Simulation summary

| formula | space group | case | method | remark | result | experiment |
|---|---|---|---|---|---|---|
| barium strontium chromium oxide (BaSrCrO4) | P21/m, no. 11 | (010) face, d_slab = 5.8 Å | PBEsol | - | ionization potential (IP) 2.82 eV | - |
| stannite-type SnCu2MgS4 | - | Ag_Cu, 12.5% Ag-doped | HSE06 | - | theoretical width of the largest electronic gap close to EF 1.563 eV; theoretical E_gap (HOMO-LUMO) 1.563 eV | undoped SnCu2MgS4 (I-42m): band gap 1.6 eV |
| strontium ruthenium cobalt germanide (Sr2RuCo3Ge4) | C222, no. 21 | Au_Co (site 2 of 3), sublattice concentration 1/9 | PBEsol | doubtful: it relaxed to a cell whose proportions differ from the given one's by over 8% | ΔE_sub 0.26 eV | - |
| zirconium rhodium antimonide (Zr6RhSb2) | P31m, no. 157 | neutral Rh_Sb, supercell size: 27 atoms, reference: pure elements | r²SCAN+SOC | doubtful: it includes the strain energy of another functional's geometry | formation enthalpy 1.75 eV | - |
| LiNbO3-type SnZnO3 | R3c, no. 161 | Ge_O, sublattice concentration 1/24 | HSE06 | - | cell parameter a 5.373 Å; cell parameter along the c axis 14.22 Å; volume change per atom 5.431 % | - |
| titanium silicide (Ti5Si) | R32, no. 155 | neutral V_Si, 24-atom supercell, Ti-rich conditions | HSE06 | doubtful: it includes the strain energy of another functional's geometry | formation enthalpy 2.66 eV | - |
| Sc6SbSe5 | C2/m, no. 12 | S_Se (site 1 of 3), sublattice concentration 1/20 | LDA | - | density of states within about 0.4 eV of the Fermi energy 0.559 states/eV per atom | - |
| rhodium silicide (Rh3Si) | I4/mcm, no. 140 | (101) face, d_slab = 4.3 Å | r²SCAN+SOC | - | theoretical band gap 0.00 eV | - |
| Hf-Ag-Au compound Hf2Ag5Au3 | Amm2, no. 38 | - | HSE06 | - | theoretical band gap 0.00 eV | - |
| ScAgF4 | P21/c | - | AM05 | doubtful: it includes the strain energy of another functional's geometry | formation enthalpy -2.98 eV/atom | - |
| W-Ga compound WGa4 | Im-3m, no. 229 | neutral Ga_i, supercell of 25 atoms | r2SCAN | - | largest displacement of a host atom 0.198 Å | - |
| Ta-Ni-Al compound TaNi3Al2 | P4/mmm, no. 123 | - | vdW-DF | doubtful: the average over energy may be far from the value at the Fermi level itself, and can even change the other way | density of states within about 0.4 eV of the Fermi energy 0.648 states/eV per atom | - |
| lithium copper titanium sulfide (Li2Cu2TiS4) | I-42m, no. 121 | - | HSE06 | - | theoretical direct gap Eg,dir 2.909 eV | - |
| tantalum silicide (Ta5Si) | Cmmm, no. 65 | - | r2SCAN | - | formation enthalpy -0.15 eV/atom | Ta5Si (phase not stated): formation enthalpy -135 kJ/mol (298 K) |
| Mg-Rh-Pd compound Mg6Rh2Pd | P-3m1, no. 164 | (10-10) face, d_slab = 7.8 Å | MS-B86bl | - | workfunction 3.72 eV | - |
| La-Cr-Ga compound La2CrGa6 | Fm-3m, no. 225 | - | PBEsol | not the ground state; without LO-TO splitting | highest phonon wavenumber at q = 0 (without LO–TO splitting) 251 cm-1 | - |
| Ga3In2As3Sb2 (100) surface | Imm2, no. 44 | d_slab = 6.3 Å | r2SCAN | - | ionization potential (IP) 4.96 eV | - |
| strontium scandium telluride (SrSc2Te4) | P21/m, no. 11 | - | r2SCAN | - | cell parameter a 4.275 Å; b 14.67 Å; cell parameter along the c axis 7.290 Å | - |
| Ru-Co compound Ru5Co7 | P3m1, no. 156 | - | BEEF-vdW | - | density of states within about 0.4 eV of the Fermi energy 1.109 states/eV per atom; spin polarisation of the electronic states near the Fermi level -20.97 %; largest atomic spin magnetic moment 1.669 μ_B | - |
| calcium yttrium nickel silicide (CaYNi4Si4) | Cmmm, no. 65 | Au_Ni, sublattice concentration 1/12 | PBEsol | - | ΔE_sub 0.68 eV | - |
| Mn-Ir-Al compound MnIr2Al4 | R-3m, no. 166 | (0001) face, d_slab = 6.7 Å | PBEsol | - | surface energy 1.83 J/m^2 | - |
| gallium aluminum phosphide (GaAl2P3) | P31m, no. 157 | (10-10) face, d_slab = 17.3 Å | PBEsol+D3 | - | ionization potential (IP) 5.54 eV | - |
| PdRb2Br4Cl2 | I4/mmm, no. 139 | neutral V_Cl, supercell of 36 atoms | ωB97X | - | theoretical width of the largest electronic gap close to EF 5.953 eV; theoretical E_gap (HOMO-LUMO) 5.953 eV; total spin moment per cell 1 μ_B; largest atomic spin magnetic moment 0.549 μ_B | - |
| pyrite-type SnO2 | Pa-3 | - | SevenNet-0 (machine-learned potential) | - | atomic volume 11.6 Å³ per atom | SnO2 (P42/mnm): volume 11.97 Å³/atom (diffraction) |
| La-Ir-Pd compound La3Ir7Pd2 | C2/m, no. 12 | Pt_Ir (6-fold site), sublattice concentration 1/21 | OFR2 | - | density of states within about 0.4 eV of the Fermi energy 0.783 states/eV per atom | - |
| Ba5AgZn4 | P4/mmm | (110) surface, 8.5 Å film | PET-OMAD-S (machine-learned potential) | - | surface energy 0.36 J/m^2 | - |
| In5NP3As (010) surface | Cm, no. 8 | d_slab = 6.1 Å | r2SCAN | - | ionization potential (IP) 5.28 eV | - |
| Ir-Co-Ni compound IrCo4Ni3 | P3m1, no. 156 | (11-20) face, d_slab = 6.3 Å | HSE06 | - | workfunction 4.24 eV | - |
| NiAs-type AlAs | P63/mmc, no. 194 | Cd_Al, sublattice concentration 1/24 | PET-MAD-S 1.6 (machine-learned potential) | - | ΔE_sub 0.83 eV | - |
| In-Sn-Bi compound InSn3Bi | P21/m, no. 11 | (001) face, d_slab = 8.7 Å | HSE06 | - | workfunction 4.22 eV | - |
| Ga8PAs4Sb3 | Cm, no. 8 | neutral Sb_Ga (site 5 of 8), supercell size: 32 atoms, reference: pure elements | optPBE-vdW | doubtful: it includes the strain energy of another functional's geometry | formation enthalpy 2.07 eV | - |
| Fe-Co-Pt compound Fe3CoPt4 | P4/mmm, no. 123 | (110) face, d_slab = 7.6 Å | PBEsol | - | workfunction 5.10 eV | - |